DFT results

Compound & Space group & System & expt. & Functional & Result \\
\hline
Cs2Zn3ZrF12 & R-3m & +3.6% biaxial strain in the (0001) plane & - & SevenNet-l3i5 (machine-learned potential) & volume 18.6 Å3/atom \\
NaBiSSe & I4$_1$md, No. 109 & (110)-plane biaxial strain: -1.5% & - & PET-OMAD-S+D3(BJ) (machine-learned potential) & E$_{strained}$ − E$_{unstrained}$ 2.893 meV atom⁻¹; mean biaxial stress (tension positive) -1.380 GPa \\
TaMo$_3$S$_8$ & Pmm2, No. 25 & - & - & r²SCAN+D3(BJ) & density of states within about 0.4 eV of the Fermi energy 0.209 states/eV per atom \\
NaBiTi$_2$O$_6$ & P4mm, No. 99 & - & - & PBE+U & energy relative to the R3 phase -0.640 meV atom⁻¹ \\
GeSi3O8 & P2/m & -2.4% uniaxial strain along [100] & - & PBE+D3(BJ) & electron effective mass 0.47 mₑ \\
Ta$_2$O$_5$ & I4/mmm, No. 139 & - & Ta2O5 (Amm2): band gap 4.0 eV (powder, diffuse reflectance) & HSE06@PBE & calculated E$_g$ (direct) 3.482 eV \\
Ga5AlN6 & Cm & -1.5% biaxial strain in the (001) plane & - & PBE & electron effective mass 0.19 mₑ \\
GeZnO2 & P4/nmm & on the lattice of SnZnO2 & - & rev-vdW-DF2 & avg. NN distance r$_{NN}$ 2.098 Å; avg. NN distance at the Ge site (4 neighbors) 2.178 Å \\
ordered Mg$_{0.5}$Zn$_{0.5}$O & P$\bar{4}$m2, No. 115 & (001)-plane biaxial strain: -2% & Mg0.5Zn0.5O (alloy): band gap 4.5 eV (film, metastable solid solution) & GW (G₀W₀@PBE) & calculated band gap 3.87 eV \\
CuCo$_4$AlSe$_8$ & F$\bar{4}$3m, No. 216 & under uniaxial strain of -1% in the [111] direction & - & PBE & volume 18.5 Å3/atom \\
rutile VO2 & P42/mnm & - & - & PBEsol & magnetic moment per atom 0.33 μ_B/atom \\
HfSi$_3$O$_8$ & C222, No. 21 & - & - & PBEsol & crystallographic density D$_x$ 5.471 g/cm³; avg. NN distance r$_{NN}$ 1.805 Å; length of lattice vector a 5.113 Å; b-axis length 9.018 Å; cell length c 5.144 Å; avg. NN distance at the Si site (6 neighbors) 1.814 Å \\